Computed values

According to r2SCAN, AlW (P4/nmm) has a shear modulus of 124 GPa and a Young's modulus of 308 GPa.
According to r2SCAN, Bi6O8Te (R-3) has a volume of 22 Å³/atom.
At the r²SCAN+rVV10 level, K2Ti4O9 (P-3c1) shows a density of 3.59 g/cm³ and a cohesive energy of 6.25 eV/atom.
According to r2SCAN, W3Si (P4/nmm) has an energy of formation of -0.1 eV/atom.
At the r2SCAN level, TiGaF7 (Imma) shows a volume of 14 Å³/atom.
According to r2SCAN, hafnium nitride (P63/mmc) (ISPIN = 1) has an energy of formation of -1.8 eV/atom. Measurements on HfN (B1, Fm-3m) find a formation enthalpy of -88.2 kcal/mol (298 K).
According to r2SCAN, RhCu15B16S32 (P-4) has an electronic permittivity by r2SCAN of 8.49.
At the r²SCAN+rVV10 level, the (11-20) face of Pt2SbP7F24 (R3m) shows an ionization energy of 7.0 eV.
According to r²SCAN+rVV10, Mg9Sb2AsN3 (P-3m1) has a shear modulus of 73 GPa and a Young's modulus of 172 GPa.
According to r2SCAN, Zr3ScN4 (Pm-3m) has a net moment of 0.0 μB/atom.
At the r2SCAN level, the (10-11) surface of BaAgP (P63/mmc) shows a surface energy of 0.7 J/m2.
According to r2SCAN, Sr4CoNi3B4N4 (P-42m) has a surface energy of the lowest termination of the easiest face of 0.48 J/m².
At the r²SCAN+rVV10 level, K3GaSb2 (Ibam) shows an energy of formation of -0.5 eV/atom.
At the HSE06 level, rock-salt MnO (Fm-3m) shows a volume of 11 Å³/atom. Measurements on it find a volume of 10.96 Å³/atom (diffraction).
According to r2SCAN, neodymium disilicate (P41212) has a density of 5.18 g/cm³ and an energy above competing phases of 46 meV/atom. Measurements on Nd2Si2O7 (type A (tetragonal), P41) find a density of 5.38 g/cm³ (293 K, pyknometer).
According to r2SCAN, Ti8Au3N6 (R-3m) (ISPIN = 1) has a volume of 12 Å³/atom.
According to r2SCAN, the (10-11) face of TaZrC2 (P63/mmc) has a work function of 3.8 eV.
At the r2SCAN level, Nb5Te4 (I4/m) shows a density of 8.11 g/cm³, an energy above competing phases of 17 meV/atom, a cohesive energy of 5.03 eV/atom and a states at Fermi level of 0.57 per eV per atom.
According to r2SCAN, a neutral nitrogen-site vacancy in NbYN2 (P63/mmc) (in the nitrogen-rich limit) has a defect formation energy of 4.3 eV.
At the r2SCAN level, BaMg2AsN (Cmcm) shows a net moment of 0.0 μB/atom.
At the r²SCAN+rVV10 level, gallium oxide (Pnma) shows a shear modulus of 81 GPa and a Young's modulus of 213 GPa. As measured, Ga2O3 (C2/m) has a shear modulus of 79.9 GPa (single crystal, resonant ultrasound spectroscopy). As measured, Ga2O3 (β, C2/m) has a Young's modulus of 228 GPa (single crystal).
According to r²SCAN+rVV10, V3TaSe8 (P-6m2) has a density of 6.37 g/cm³, an energy above competing phases of 29 meV/atom, a cohesive energy of 4.60 eV/atom and a states at Fermi level of 0.15 per eV per atom.
According to r2SCAN, IrO2H (R-3m) has an energy of formation of -0.8 eV/atom.
According to PBEsol, SnHf10O21 (P-1) has a net moment of 0.0 μB/atom.